Computed values

crystal	symmetry	case	theory	volume per atom [A^3/atom]	experiment
V2Pt3	Immm	-	MACE-MPA-0 (machine-learned potential)	14.6	-
Cd₂Ga₂Sn₃	C2/c	P-1 order with 75% unlike pairs	r2SCAN meta-GGA	24.2	-
molybdenum(IV) selenide	P6̄m2	at 1 GPa	HSE06+D3	21.3	-
luzonite Cu₃AsS₄	-	-2.4% biaxial strain in the (100) plane	PET-OMAD-S (machine-learned potential)	17.5	unstrained Cu3AsS4 (Pmn21): volume 18.37 Å³/atom (diffraction)
SrCaPb₂Te₄	P2/m	-	HSE06 hybrid DFT	35.1	-
CuPS₃	P4₂/mnm	at 1 GPa	DFT (PBEsol)	19.7	-
SrCaGeO4	Cmcm	-	rigid-ion Morse (force field)	12.4	-
fcc elemental silver	-	+0.75% biaxial strain in the (110) plane	EAM (force field)	17.3	unstrained Ag (Fm-3m): volume 17.06 Å³/atom (diffraction)
CaMnRhP2	I-4m2	-	MACE-MPA-0 (machine-learned potential)	15.6	-
NbVInC	P3̄m1	-	HSE06 hybrid DFT	14.5	-
Mg2La3Sn	Cmmm	-	r2SCAN meta-GGA	31.1	-
carbon disulphide	Pbcn	at 1 GPa	r2SCAN+D3(BJ)	23.5	-